crystal & space group & system & method & remark & result & experiment \\
\hline
Na2 Tl5 Tm1 & P4/mmm & - & r²SCAN & - & mean atomic volume 27 Å3/atom & - \\
ZrV2O6I2 & P-3m1 & - & r²SCAN & - & magnetic moment 0.0 Bohr magnetons per atom & - \\
O2 Ta1 & P2₁/c & - & r²SCAN & - & calculated band gap 0.3 eV & O2 Ta1 (P42/mnm): band gap 0.3 eV (film, spectroscopic ellipsometry) \\
F3 Ga1 Mg1 & R3m & - & r2SCAN+rVV10 & - & formation energy from the elements -2.9 eV per atom & - \\
Ge2 Sb2 Te1 & R3̄m & - & r2SCAN+rVV10 & - & magnetic moment 0.0 Bohr magnetons per atom & - \\
Cd1 Na6 Te4 & P4̄2m & - & r2SCAN+rVV10 & - & maximum electromechanical coupling coefficient k_t² 0.1 %; piezoelectric charge coefficient d33 along the direction of its maximum 2.6 pC/N; maximum longitudinal piezoelectric stress coefficient 0.05 C m⁻²; highest e31,f of a substrate-clamped film 0.07 C m⁻²; maximum longitudinal piezoelectric voltage coefficient 34.7 mV m/N; (e31,f²/ε)_max 0.1 GPa & - \\
F2 Ge1 O1 & C2/c & - & r2SCAN+D4 & - & magnetic moment 0.0 Bohr magnetons per atom & - \\
NbAsS & Immm & - & r²SCAN & the magnetic order is undecided & magnetic moment 0.1 Bohr magnetons per atom & - \\
Ca5MgSe & R3m & - & r²SCAN & - & crystallographic density Dx 1.97 g/cc; energy relative to competing phases 119 meV atom⁻¹; energy of cohesion 2.67 eV per atom; electronic DOS g(EF) 0.50 per eV per atom & - \\
Cs2SnCl4 & Aea2 & - & r2SCAN+rVV10 & - & calculated band gap 3.0 eV & - \\
Bi1 Cl5 Hg4 Se2 & P2₁/c & - & r2SCAN+rVV10 & - & crystallographic density Dx 6.47 g/cc; energy relative to competing phases -3 meV atom⁻¹; energy of cohesion 2.22 eV per atom & - \\
Hg1 Mo1 O4 & C2/c & - & r²SCAN & - & conduction-band effective mass 0.86 m0 & - \\
Ba1 Cu2 Sn2 & C2/m & compare: mixture & RPBE against the same mixture & - & RPBE energy relative to the mixture of competing phases 5 meV atom⁻¹ & - \\
Tc2 Ti1 Zr2 & I4/mmm & - & DFT-LDA & - & calculated band gap 0.0 eV & - \\
H1 V2 & Pn3̄m & - & r²SCAN & - & mean atomic volume 10 Å3/atom & - \\
LuHf2Ru3Si3 & Amm2 & - & r2SCAN+rVV10 & - & formation energy from the elements -1.0 eV per atom & - \\
I1 Se1 Y1 & Pmmn & - & r2SCAN, averaged at 300 K & - & mean hole effective mass mh* 0.90 m0 & - \\
Na3PO3S & R3c & gap: G0W0 & the Bethe-Salpeter equation (on r2SCAN's bands, from G0W0's gap) & - & calculated first bright exciton energy (based on the G0W0 gap) 6.53 eV & - \\
Ge1 Nb1 Th1 & P4/nmm & - & r²SCAN & - & intrinsic resistivity at 300 K 22 μΩ-cm & - \\
As1 Cs1 O2 & Pbcm & - & HSE & - & calculated band gap 5.1 eV & - \\
BaSrPt & Pnma & - & r²SCAN & - & width of the hyperbolic energy window 0.00 eV; CIE 1976 a,b chroma 24; CIE 1976 lightness (L*) 70; a* 5; CIE b* 23; minimum plasma energy over polarizations 1.47 eV & - \\
B6 Os8 Y3 & Fmmm & - & r²SCAN & - & crystallographic density Dx 13.35 g/cc; energy relative to competing phases 60 meV atom⁻¹; energy of cohesion 7.15 eV per atom; electronic DOS g(EF) 0.63 per eV per atom & - \\
Ba1 Ni2 P2 & I4/mmm & - & r2SCAN+rVV10 & - & crystallographic density Dx 5.81 g/cc; energy relative to competing phases -4 meV atom⁻¹; energy of cohesion 4.72 eV per atom; electronic DOS g(EF) 0.66 per eV per atom & - \\
Li1 Pt2 Zr1 & P4/mmm & - & r²SCAN & - & width of the hyperbolic energy window 0.00 eV; CIE 1976 a,b chroma 1; CIE 1976 lightness (L*) 78; a* 0.00; CIE b* 1; minimum plasma energy over polarizations 3.50 eV & - \\
Al1 Ba1 Li4 & R3̄m & - & GGA-PBEsol & - & formation energy from the elements 0.0 eV per atom & - \\
Ag1 H2 Pd2 & I4/mmm & - & r²SCAN & - & r2SCAN product λ⟨ω²⟩ of EPC constant and mean square phonon frequency 1167 meV²; logarithmic moment ω_log of the Eliashberg spectral function at the r2SCAN level 30.0 meV & - \\
Ge2 K1 Lu2 Zn4 & P3̄m1 & - & r²SCAN & - & formation energy from the elements -0.4 eV per atom & - \\
C4H2N2 & P-1 & - & HSE06+D3 & - & mean atomic volume 12 Å3/atom & - \\
Ca3O2 & P-3m1 & - & r2SCAN+rVV10 & only rough, in a semimetal & ratio of the two largest principal plasma energies (smaller/larger) 1 & - \\
Au2 Bi1 Tl1 & P6̄m2 & - & GGA-PBE & - & mean atomic volume 26 Å3/atom & - \\
Ag1 F5 Ge1 & I4̄ & - & r2SCAN+rVV10 & - & crystallographic density Dx 4.73 g/cc; energy relative to competing phases 36 meV atom⁻¹; energy of cohesion 3.90 eV per atom & - \\
Ge2 I2 Te1 & R3m & - & vdW-DF-cx & - & formation energy from the elements -0.2 eV per atom & - \\